{"formula": "monoclinic Mg2CdZnSeS3", "sg": "Cm", "xc": "PET-OMAD-S (machine-learned potential)", "ΔHf [eV atom⁻¹]": -1.03}
{"formula": "cubic ZrCo3B", "sg": "Pm-3m", "xc": "HSE06", "ΔHf [eV atom⁻¹]": -0.08}
{"formula": "monoclinic ZrReSn2S8", "sg": "C2/m", "xc": "r2SCAN+D3(BJ)", "ΔHf [eV atom⁻¹]": -0.80}
{"formula": "monoclinic AlAsO4", "sg": "P2/c", "xc": "HSE06", "ΔHf [eV atom⁻¹]": -2.02, "measured": "AlAsO4 (P3121): formation enthalpy = -1431.1 kJ/mol, or -2.4721 eV/atom (298.15 K)"}
{"formula": "Zr5Pt3", "sg": "P-4m2", "xc": "LAK", "remark": "doubtful: it includes the strain energy of another functional's geometry", "ΔHf [eV atom⁻¹]": -0.76}
{"formula": "Na2SnGeTe4", "sg": "Fmm2", "xc": "optB88-vdW", "ΔHf [eV atom⁻¹]": -0.41}
{"formula": "tetragonal Sc2PSe", "sg": "P4/mmm", "xc": "mBEEF", "ΔHf [eV atom⁻¹]": -1.68}
{"formula": "KNaSr2Br6", "sg": "R3", "xc": "PBEsol+D3(BJ)", "remark": "doubtful: it includes the strain energy of another functional's geometry", "ΔHf [eV atom⁻¹]": -2.17}
{"formula": "monoclinic Ra2SrSeS2", "sg": "C2/c", "xc": "PET-MAD-S 1.6+D3(BJ) (machine-learned potential)", "ΔHf [eV atom⁻¹]": -2.34}
{"formula": "hexagonal SnMgSe2", "sg": "P6_3mc", "xc": "rVV10", "ΔHf [eV atom⁻¹]": -0.77}
{"formula": "hexagonal HfZr2", "sg": "P-6m2", "xc": "SCAN", "ΔHf [eV atom⁻¹]": 0.02}
{"formula": "hexagonal KIBr2", "sg": "P6_3/mmc", "xc": "HSE06", "ΔHf [eV atom⁻¹]": -1.07}
{"formula": "triclinic Cs2Bi2O5", "sg": "P1", "xc": "PBEsol", "ΔHf [eV atom⁻¹]": -1.26}
{"formula": "tetragonal CaLa2Hg3", "sg": "P4/mmm", "xc": "PET-OMAD-S (machine-learned potential)", "ΔHf [eV atom⁻¹]": -0.66}
{"formula": "orthorhombic Ti4LiCu", "sg": "Cmmm", "xc": "HSE06", "ΔHf [eV atom⁻¹]": 0.04}
{"formula": "orthorhombic BaSrFe4P2As2", "sg": "Amm2", "xc": "LDA", "remark": "doubtful: it includes the strain energy of another functional's geometry", "ΔHf [eV atom⁻¹]": -0.83}
{"formula": "rhombohedral NaNCO", "sg": "R3m", "xc": "RPA@r2SCAN", "ΔHf [eV atom⁻¹]": -1.03, "measured": "formation enthalpy = -405 kJ/mol, or -1.05 eV/atom (298.15 K, critically evaluated thermochemical data)"}
{"formula": "monoclinic SnGeSeTe", "sg": "P2_1/m", "xc": "r2SCAN", "remark": "doubtful: it includes the strain energy of another functional's geometry", "ΔHf [eV atom⁻¹]": -0.18}
{"formula": "tetragonal Pb2AlNbO6", "sg": "P4/mmm", "xc": "r2SCAN", "ΔHf [eV atom⁻¹]": -2.34}
{"formula": "rhombohedral NaAlSn2O6", "sg": "R3", "xc": "MACE-MPA-0 (machine-learned potential)", "ΔHf [eV atom⁻¹]": -2.12}
{"formula": "monoclinic TaNbC", "sg": "Cm", "xc": "PET-OMAD-S (machine-learned potential)", "ΔHf [eV atom⁻¹]": -0.61}
{"formula": "orthorhombic In3B2As5", "sg": "Imm2", "xc": "PET-MAD-S 1.6 (machine-learned potential)", "ΔHf [eV atom⁻¹]": -0.05}
{"formula": "monoclinic SrOBr", "sg": "C2/m", "xc": "r2SCAN+D3(BJ)", "ΔHf [eV atom⁻¹]": -2.34}
{"formula": "orthorhombic Pd3Sn", "sg": "Pmmn", "xc": "BLYP", "remark": "doubtful: it includes the strain energy of another functional's geometry", "ΔHf [eV atom⁻¹]": -0.29}